## Pb3BrF5 (Pmn21)
PBE results
magnetic moment: 0.0 μB per atom

## YbSbO4 (I41/amd)
PBEsol results
PBEsol gap of the bands other than f, at the valence in the Hubbard-I limit: 2.3 eV

## beryllium selenate (I-4)
r²SCAN results
density: 3.27 g/cm³
energy above competing phases: -63 meV/atom
cohesive energy: 4.38 eV/atom

## ruthenium tetraphosphide (C2221)
PBE results
shear modulus: 106 GPa
Young's modulus: 256 GPa

## Gd2ReO5 (I4/m)
r²SCAN results
volume: 14 Å³ per atom
measured: Gd2ReO5 (P4/n): volume = 13.13 Å³/atom (diffraction)

## YNi4Pb (F-43m)
r²SCAN results
density: 10.00 g/cm³
cohesive energy: 4.47 eV/atom
states at Fermi level: 0.86 per eV per atom

## TlAlSi2S6 (P1)
r²SCAN+rVV10 results
volume: 22 Å³ per atom

## barium manganese arsenide (I4/mmm), transition: Néel
PBE linear response, mean field results
mean-field Néel temperature by linear response: 1101 K

## ordered Se4I0.5Br0.5 (P1)
r²SCAN+D4 results
magnetic moment: 0.0 μB per atom

## Th3MnSb4N2 (P4/nmm)
r²SCAN results
formation energy: -1.2 eV per atom

## Na2SrBi2O5 (P1)
HSE06 results
computed band gap: 3.1 eV

## Na2PdTe2 (Immm)
r²SCAN results
density: 4.93 g/cm³
cohesive energy: 2.95 eV/atom